Task: estimate the PET-OMat (a learned potential that was trained on PBE), at its own relaxed structure and not DFT's result for Sm2O3 (space group C2/m).
Answer: atomic volume 15.2 Å^3/atom
In the lab, it shows a volume of 14.97 Å³/atom (diffraction).

Task: estimate the RPBE result for Hg7InS6Cl5 (space group P-1) (remark: it relaxed far from the starting structure).
Answer: atomic volume 42.8 Å^3/atom
As measured, Hg7InS6Cl5 (P-1) has a volume of 25.02 Å³/atom (293 K, diffraction).

Task: estimate the r2SCANh result for orthorhombic perovskite SmScO3.
Answer: atomic volume 12.6 Å^3/atom
As measured, it has a volume of 12.70 Å³/atom (diffraction).

Task: estimate the revPBE+D3 result for Ag8GeS6 (space group Pna21).
Answer: atomic volume 18.9 Å^3/atom
When it is measured, the volume is 19.99 Å³/atom (diffraction).